palladium(II) bromide (space group R-3m) by rev-vdW-DF2 -> average volume per atom 23.9 Å3/atom [observed: PdBr2 (C2/c): volume = 27.39 Å³/atom (diffraction)]
CrFeCN (space group P-6m2), 3 + 3 superlattice by PET-OMat-S (machine-learned potential) -> average volume per atom 9.6 Å3/atom
Pd2NiPtGe4 (space group Pm), 2 + 2 superlattice by MACE-MPA-0 (machine-learned potential) -> average volume per atom 15.9 Å3/atom
HZO (space group I-4m2), 1 + 1 superlattice by PET-OMat-S (machine-learned potential) -> average volume per atom 14.4 Å3/atom
NiCuAl2 (space group P4/mmm) by PET-OMat-S (machine-learned potential) -> average volume per atom 12.6 Å3/atom
ZrNbCN (space group R3m) by GGA-PBEsol -> average volume per atom 11.5 Å3/atom
Al2AsP (space group P4/mmm), 1 + 1 superlattice by GGA-PBE -> average volume per atom 17.5 Å3/atom
CuNi (space group P4/nmm), 2 + 2 superlattice by PET-OMat-S (machine-learned potential) -> average volume per atom 11.2 Å3/atom
Li2AgBi (space group F-43m) by r²SCAN -> average volume per atom 19.5 Å3/atom [observed: volume = 19.10 Å³/atom (diffraction)]
NbWS3Te (space group P3m1), 2 + 2 superlattice by rev-vdW-DF2 -> average volume per atom 20.2 Å3/atom
MnPtTe2 (space group Pmma) by PET-OMat-S (machine-learned potential) -> average volume per atom 22.1 Å3/atom
MoWSi2C4 (space group P3m1), 1 + 1 superlattice by PET-OMat-S (machine-learned potential) -> average volume per atom 11.7 Å3/atom